Simulation summary

- kyawthuite (BiSbO4) (No. 15): BEEF-vdW calculated band-gap energy 2.4 eV
- Cu2SnS3 (Cc): PBE+D3 (remark: without LO-TO splitting) highest Γ-point phonon frequency 349 1/cm
- orthorhombic Sb2Se3 (No. 62): HSE calculated minimum direct energy gap 1.55 eV [observed: smallest direct gap 1.17 eV (orthorhombic, 298 K)]
- RbY(TeO3)2 (No. 62): r2SCAN+D3 cell volume per atom 18 Å³/atom [observed: volume 17.90 Å³/atom (298 K, diffraction)]
- NiNb2O6 (Pbcn): r2SCAN+U cell volume per atom 11 Å³/atom [observed: volume 11.16 Å³/atom (diffraction)]
- NaH3Se2O6 (No. 14), at the r²SCAN equilibrium geometry: HLE17 calculated minimum direct energy gap 5.03 eV [observed: optical gap 4.95 eV (α, single crystal, 293 K, optical absorption edge)]
- NdTe2 (No. 129): optB86b-vdW lattice constant a 4.475 angstrom, lattice parameter c 9.120 angstrom [observed: a = 4.413, c = 9.026 Å (diffraction)]
- portlandite Ca(OH)2: r²SCAN shear modulus (isotropic average) 22.8 GPa, tensile modulus (isotropic) 57.1 GPa, isotropic transverse contraction ratio 0.249, C11 109 GPa, C12 34.7 GPa, C13 12.1 GPa [observed: shear modulus 21.2 GPa (single crystal, Brillouin scattering), Young's modulus 51.4 GPa (single crystal, Brillouin scattering), Poisson's ratio 0.305, C11 102 GPa (portlandite, single crystal, Brillouin spectroscopy), C12 30.2 GPa (single crystal, Brillouin scattering), C13 8.4 GPa (portlandite, single crystal, Brillouin spectroscopy)]
- LuRh2 Laves phase: r²SCAN cell volume per atom 17 Å³/atom [observed: volume 16.58 Å³/atom (diffraction)]
- CuSe3Br (No. 53): OFR2 cell volume per atom 25 Å³/atom [observed: volume 24.80 Å³/atom (diffraction)]
- Co3Al2Si3O12 (Ia-3d): HSEsol (remark: in its own antiferromagnetic order) net magnetization 0.0 μ_B/atom
- monoclinic KClO3: GGA-PBE lattice constant a 4.747 angstrom, unit-cell edge length b 5.737 angstrom, lattice parameter c 7.414 angstrom, lattice angle β 110.47 degrees [observed: a = 4.657, b = 5.591, c = 7.099 Å (single crystal, single-crystal X-ray diffraction, on the paper's own axes)]
- AgVO2(IO3)2 (Pccn): GGA-PBE cell volume per atom 15 Å³/atom
- CsGdCdSe3 (No. 63): r2SCAN+D3 lattice constant a 4.282 angstrom, unit-cell edge length b 15.844 angstrom, lattice parameter c 11.163 angstrom [observed: a = 4.278, b = 15.832, c = 11.155 Å (153 K, diffraction, on the paper's own axes)]
- gamma′-Ni3Al: GGA-PBE m_spin(Ni) 0.28 μB [observed: ordered moment 0.075 μB (cubic Cu3Au type (L1_2), for Ni, magnetisation)]
- ZrSe3 (No. 11): vdW-DF2 lattice constant a 5.681 angstrom, unit-cell edge length b 3.886 angstrom, lattice parameter c 9.892 angstrom, lattice angle β 96.97 degrees [observed: a = 5.411, b = 3.749, c = 9.44 Å (on the paper's own axes)]
- orthorhombic bixbyite Mn2O3: BEEF-vdW calculated band-gap energy 0.3 eV [observed: Mn2O3 (ζ, perovskite, P-1): band gap 0.45 eV (direct)]
- magnesite (MgCO3): revTPSS lattice constant a 4.658 angstrom, lattice parameter c 15.007 angstrom [observed: a = 4.633, c = 15.013 Å (magnesite, single crystal, X-ray diffraction)]
- A15 V3Si (No. 223): r²SCAN E_coh 5.18 eV atom⁻¹
- tetragonal PbWO4: r²SCAN lattice constant a 5.486 angstrom, lattice parameter c 12.036 angstrom [observed: a = 5.44, c = 12.01 Å (tetragonal)]
- Pb3Bi2S6 (Cmcm): vdW-DF-cx calculated band-gap energy 0.7 eV
- cubic ZrO2: rVV10 cell volume per atom 11 Å³/atom [observed: volume 10.99 Å³/atom (diffraction)]
- Na2Ga2GeS6 (No. 43): r2SCAN0 lattice constant a 12.539 angstrom, unit-cell edge length b 22.583 angstrom, lattice parameter c 7.321 angstrom [observed: a = 12.405, b = 22.73, c = 7.274 Å (single crystal, 293 K, single-crystal X-ray diffraction, on the paper's own axes)]
- CePO4 (No. 14): r2SCAN0 lattice constant a 6.449 angstrom, unit-cell edge length b 7.016 angstrom, lattice parameter c 8.184 angstrom, lattice angle β 126.27 degrees [observed: b = 7.025 Å (powder X-ray diffraction, on the paper's own axes)]
- perovskite GdScO3: r²SCAN formation energy per atom -3.8 eV atom⁻¹
- NaCl-type SrO: revPBE lattice constant a 5.240 angstrom [observed: a = 5.16 Å (rocksalt, 298 K)]
- RhSi (No. 14): HSE06+D3 calculated band-gap energy 0.0 eV
- MnP-type PdGe (No. 62): PET-MAD (a learned potential that was trained on r2SCAN), at its own relaxed structure and not DFT's formation energy per atom -0.4 eV atom⁻¹
- BaB6 (Pm-3m): optB88-vdW cell volume per atom 11 Å³/atom [observed: volume 11.11 Å³/atom (diffraction)]
- thortveitite-type Mn2P2O7: BLYP m_spin(Mn) 4.16 μB
- Ca3Al2Si3O12 (No. 230): GGA-PBEsol C33 307 GPa, C44 96.9 GPa, C66 96.9 GPa [observed: C44 105 GPa (295 K, Brillouin scattering)]
- Ni3TeO6 (No. 146), structure from r2SCAN with a Hubbard U correction: CAM-B3LYP calculated band-gap energy 6.5 eV [observed: band gap 2.6 eV (single crystal, optical transmittance)]